Computed values

With PBE, we obtain for tetragonal Ca2HfRuO6 (P4/mmm) a volume of 13 Å³ per atom.

With CHGNet 0.3.0 (machine-learned potential), we obtain for bcc Fe (Im-3m) a volume of 12 Å³ per atom. In the lab, Fe (Im-3m) shows a volume of 11.64 Å³/atom (10 K, diffraction).

With PBE, we obtain for tetragonal V2Al (P4_2/mnm) a volume of 14 Å³ per atom.

With LDA, we obtain for hexagonal HgTe (P6_3mc) a volume of 34 Å³ per atom. Experimentally, HgTe (F-43m) has a volume of 33.70 Å³/atom (diffraction).